Computed values

formula; symmetry; system; method; remark; result; expt.
Pb4S3Te; Cm; -; PBEsol; -; "ρ 6.553 g/cm³; mean NN distance 2.828 Å; lattice parameter along the a axis 15.60 Å; b-axis length 4.467 Å; lattice parameter c 9.798 Å; conventional unit-cell parameter β 128.6 deg"; -
cadmium zirconium titanium oxide (Cd2ZrTiO6); P4/mmm; -; PBEsol; -; E_f -2.15 eV/atom; -
NiSi2; Fm-3m; -; r2SCAN; -; bulk modulus K 162 GPa; -
C14 YMg2; P6_3/mmc; -; AM05; doubtful: it includes the strain energy of another functional's geometry; E_f -0.08 eV/atom; formation enthalpy -42.61 kJ/mol (calorimetry)
cadmium zirconate (CdZrO3); R3c; -; MACE-MPA-0 (machine-learned potential); -; mean atomic volume 13.5 A^3/atom; -
magnesium cadmium telluride (MgCd2Te3); P3m1; -; PBE; -; lowest q = 0 optical phonon frequency ν_opt (minus sign if imaginary) 27.37 cm-1; -
Co5Ge2Si3; C2/m; +1.5% biaxial strain in the (001) plane; MACE-MPA-0 (machine-learned potential); -; mean atomic volume 11.4 A^3/atom; -
Cd3SSeTe; P3m1; -; mBJ; -; effective mass of electrons 0.19 m_0; -